Within hybrid DFT (HSE06), Ta3O8 (space group Pmma) (-0.75% uniaxial strain along [010]) is found to have a calculated band gap of 0.00 eV. Within DFT (PBEsol), Ti4MnAg3 (space group P4/mmm) is found to have a calculated band gap of 0.00 eV. Within EV93, CaIn2I4 (space group C2/m) is found to have a calculated band gap of 2.55 eV. Within hybrid DFT (HSE06), alpha-Ta2C (-4.5% (10-10) biaxial strain, out-of-plane dimension fixed) is found to have a calculated band gap of 0.00 eV. Measurements on unstrained Ta2C (P-3m1) find a band gap of 0 eV (a metal, no gap). monoclinic CaGe2O5 (at 16 GPa) was studied in DFT-LDA, where its calculated band gap equals 3.55 eV. Within DFT (r2SCAN), Nb2Co2In (space group P4/mbm) is found to have a calculated band gap of 0.00 eV. alpha-cristobalite GeO2 was studied in GW (G₀W₀@PBEsol), where its calculated band gap equals 6.01 eV. In the lab, GeO2 (rutile, P42/mnm) shows a band gap of 4.68 eV (10 K, optical absorption). fcc Ar (space group Fm-3m) was studied in HSE12+SOC, where its calculated band gap equals 10.62 eV. When it is measured, the band gap is 14.2 eV (exciton series limit in absorption and reflection). Sr4Zr4O11 (space group Amm2) was studied in hybrid DFT (HSE06), where its calculated band gap equals 1.06 eV. Within PBEsol+DMFT, Fe4CoGa5 (space group P4/mmm) (biaxial ε_∥ = +1%, (001) plane) is found to have a calculated band gap of 0.00 eV. Within HSE06@PBE, K2GeF6 (space group P-3m1) (-1.2% biaxial strain in the (0001) plane) is found to have a calculated band gap of 8.52 eV. Within DFT (PBEsol), Ti5Ru6 (space group Immm) (biaxial ε_∥ = -1%, (100) plane) is found to have a calculated band gap of 0.00 eV. Within hybrid DFT (HSE06), WMoSi3C5 (space group R3m) (biaxial ε_∥ = -4.5%, (0001) plane) is found to have a calculated band gap of 0.00 eV. ordered Ge0.2Sn0.8S1.4Se0.6 (space group P3m1) was studied in r²SCAN+rVV10, where its calculated band gap equals 0.32 eV. Within hybrid DFT (HSE06), SrMoS3 (space group Pm-3m) is found to have a calculated band gap of 0.00 eV. Within HSE06+D3, N3Cl (space group Cmc21) is found to have a calculated band gap of 3.90 eV.